Simulation summary

According to PET-MAD-S 1.6 (machine-learned potential), In3S4 [Cmmm, No. 65] has an average volume per atom of 22.7 Å³ per atom. As measured, In3S4 (Fd-3m) has a volume of 22.02 Å³/atom (diffraction). At the HSE06+BSE level, C2H4N2O2 [P21/c, No. 14] (at 6 GPa) shows a binding energy of the lowest Q = 0 exciton of 1.190 eV and a refractive index at 589 nm including excitonic effects of 1.913. According to PET-OMat-S (machine-learned potential), Ca8BiAsTe4Br2 [C222, No. 21] has a Hill shear modulus of 21.71 GPa, an E_VRH of 53.73 GPa, an isotropic Poisson ratio (VRH) of 0.237, a polycrystalline longitudinal sound velocity of 3.878 km s⁻¹, a transverse elastic wave velocity in the polycrystal of 2.276 km s⁻¹ and a Debye temperature Θ_D from the average sound velocity of 237.7 K. According to DFT-PBEsol, Ag2Cu3PdSn2 [Pm, No. 6] has a density of states within about 0.2 eV of the Fermi energy of 0.316 states/eV per atom. At the HSE06+D3 level, C2H8N2 [P21/c, No. 14] (at 2 GPa) (remark: doubtful) shows a directionally averaged hole effective mass (harmonic mean) of 1.097 mₑ. At the DFT (r2SCAN) level, In2Al2SbAs3 [Cmmm] (remark: doubtful) shows an optical extinction coefficient at a wavelength of 589 nm of 2.344. At the hybrid DFT (HSE06) level, ZrNH [P4222, No. 93] (remark: doubtful: it includes the strain energy of another functional's geometry) shows a formation energy from the elements of -1.01 eV/atom. At the AM05 level, BaCaGeS4 [P21/m, No. 11] (remark: doubtful: it includes the strain energy of another functional's geometry) shows a formation energy from the elements of -1.37 eV/atom.